Simulation summary

In experiments on Ba2IrO4 (I4/mmm), a = 4.03, c = 13.333 Å (K2NiF4-type layered perovskite, tetragonal). r2SCAN gives Ba2IrO4 (I4/mmm) a unit-cell edge length a of 4.009 angstrom, a cell length c of 13.36 angstrom, a mass density of 8.211 g cm⁻³, an average nearest-neighbor distance ⟨dNN⟩ of 2.213 angstrom, a shortest Ir–X distance (X in the first shell) of 2.005 angstrom and a largest Ir–ligand distance in the first coordination shell of 2.061 angstrom. r2SCAN gives WMo5N3 (tungsten molybdenum nitride) (P3m1, #156) (under biaxial strain of +2% in the (0001) plane) a unit-cell edge length a of 2.937 angstrom, a cell length c of 14.76 angstrom, a mass density of 10.63 g cm⁻³, an average nearest-neighbor distance ⟨dNN⟩ of 2.157 angstrom, a shortest N–X distance (X in the first shell) of 2.152 angstrom and a largest N–ligand distance in the first coordination shell of 2.175 angstrom. r2SCAN gives Hf2Ir2CoNiAl2 (P-4m2) a unit-cell edge length a of 4.368 angstrom, a cell length c of 6.200 angstrom, a mass density of 12.81 g cm⁻³, an average nearest-neighbor distance ⟨dNN⟩ of 2.674 angstrom, a shortest Ni–X distance (X in the first shell) of 2.676 angstrom and a largest Ni–ligand distance in the first coordination shell of 2.686 angstrom. r2SCAN+D3(BJ) gives CuClI (P-1) a unit-cell edge length a of 4.099 angstrom, a unit-cell parameter b of 6.457 angstrom, a cell length c of 6.690 angstrom, a mass density of 4.864 g cm⁻³, an average nearest-neighbor distance ⟨dNN⟩ of 2.373 angstrom and a shortest Cl–X distance (X in the first shell) of 2.284 angstrom. r2SCAN gives the Ru-Cu-Al compound Ru4Cu3Al3 (Cm, #8) (under biaxial strain of +0.8% in the (001) plane) a unit-cell edge length a of 15.40 angstrom, a unit-cell parameter b of 2.913 angstrom, a cell length c of 5.999 angstrom, a mass density of 8.533 g cm⁻³, an average nearest-neighbor distance ⟨dNN⟩ of 2.556 angstrom and a shortest Ru–X distance (X in the first shell) of 2.556 angstrom. r2SCAN predicts that the Pt-Cu-Al compound Pt2CuAl (P2/m, #10) (-2% [001] uniaxial strain) has a unit-cell edge length a of 4.342 angstrom, a unit-cell parameter b of 2.937 angstrom, a cell length c of 4.730 angstrom, a mass density of 14.07 g cm⁻³, an average nearest-neighbor distance ⟨dNN⟩ of 2.610 angstrom and a shortest Pt–X distance (X in the first shell) of 2.610 angstrom. Experimentally, Ca3SiO (Imma) has a = 6.67, b = 9.43, c = 6.67 Å (powder X-ray diffraction, on the paper's own axes). HSE06 predicts that Ca3SiO (Imma) (+2% uniaxial strain along [100]) has a unit-cell edge length a of 6.787 angstrom, a unit-cell parameter b of 9.384 angstrom, a cell length c of 6.654 angstrom, a mass density of 2.575 g cm⁻³, an average nearest-neighbor distance ⟨dNN⟩ of 2.516 angstrom and a shortest Si–X distance (X in the first shell) of 3.098 angstrom. In experiments on Cu2ZnSiTe4 (I-42m), a = 5.961, c = 11.789 Å (tetragonal) and the density is 5.77 g/cm³ (stannite, 300 K, X-ray). HSE06 gives stannite-type Cu2ZnSiTe4 a unit-cell edge length a of 5.987 angstrom, a cell length c of 11.96 angstrom, a mass density of 5.663 g cm⁻³, an average nearest-neighbor distance ⟨dNN⟩ of 2.566 angstrom, a shortest Zn–X distance (X in the first shell) of 2.684 angstrom and a largest Zn–ligand distance in the first coordination shell of 2.684 angstrom.